First-principles data

Calculations on Y₃CuGa₂Al₃ (space group P6̄2m) with DFT (r2SCAN) yield an a-axis lattice constant of 6.939 angstrom, a cell parameter along the c axis of 4.263 angstrom, a crystal density of 5.143 g/cm^3 and a mean nearest-neighbour (NN) spacing of 2.747 angstrom. With DFT (r2SCAN), we obtain for Y₃Zn₂CdIn₆ (space group C2/m) an a-axis lattice constant of 11.05 angstrom, a unit-cell parameter b of 6.392 angstrom, a cell parameter along the c axis of 7.780 angstrom, a crystal density of 7.243 g/cm^3, a mean nearest-neighbour (NN) spacing of 3.151 angstrom and a cell angle beta (conventional cell) of 90.00 degrees. With DFT (PBEsol), we obtain for ordered Ga₁.₅Al₀.₅NP (space group P3m1) (+1.5% uniaxial strain along [11-20]) an a-axis lattice constant of 3.498 angstrom, a cell parameter along the c axis of 11.63 angstrom, a crystal density of 4.346 g/cm^3, a mean nearest-neighbour (NN) spacing of 2.046 angstrom, a min. P–1NN distance of 2.259 angstrom and a longest center-to-vertex distance in the P coordination polyhedron of 2.352 angstrom. With DFT (r2SCAN), we obtain for In2GaP3 (space group I-4m2) (-2.25% biaxial strain in the (001) plane) an a-axis lattice constant of 3.968 angstrom, a cell parameter along the c axis of 17.73 angstrom, a crystal density of 4.669 g/cm^3, a mean nearest-neighbour (NN) spacing of 2.450 angstrom, a min. Ga–1NN distance of 2.381 angstrom and a longest center-to-vertex distance in the Ga coordination polyhedron of 2.381 angstrom. Calculations on HfTi2C3 (space group P-3m1) (at 10 GPa) with DFT (PBEsol) yield an a-axis lattice constant of 3.615 angstrom, a cell parameter along the c axis of 12.94 angstrom, a crystal density of 7.038 g/cm^3, a mean nearest-neighbour (NN) spacing of 2.080 angstrom, a min. Ti–1NN distance of 2.072 angstrom and a longest center-to-vertex distance in the Ti coordination polyhedron of 2.180 angstrom. Calculations on CdZn₅S₄Te₂ (space group Cm) with DFT (r2SCAN) yield an a-axis lattice constant of 14.99 angstrom, a unit-cell parameter b of 4.046 angstrom, a cell parameter along the c axis of 9.605 angstrom, a crystal density of 4.877 g/cm^3, a mean nearest-neighbour (NN) spacing of 2.410 angstrom and a cell angle beta (conventional cell) of 105.9 degrees. With DFT (PBEsol), we obtain for BaCa₂La (space group P4/mmm) an a-axis lattice constant of 4.285 angstrom, a cell parameter along the c axis of 9.389 angstrom, a crystal density of 3.432 g/cm^3 and a mean nearest-neighbour (NN) spacing of 3.760 angstrom. Experimentally, ZnMoO4 (P2/c) has a = 4.699, b = 5.749, c = 4.904 Å (powder X-ray diffraction, on the paper's own axes). Experimentally, unstrained ZnMoO4 (P-1) has a density of 4.34 g/cm³. With hybrid DFT (HSE06), we obtain for β-ZnMoO₄ (+3% uniaxial strain along [001]) an a-axis lattice constant of 4.655 angstrom, a unit-cell parameter b of 5.702 angstrom, a cell parameter along the c axis of 5.000 angstrom, a crystal density of 5.639 g/cm^3, a mean nearest-neighbour (NN) spacing of 1.842 angstrom and a min. O–1NN distance of 1.755 angstrom.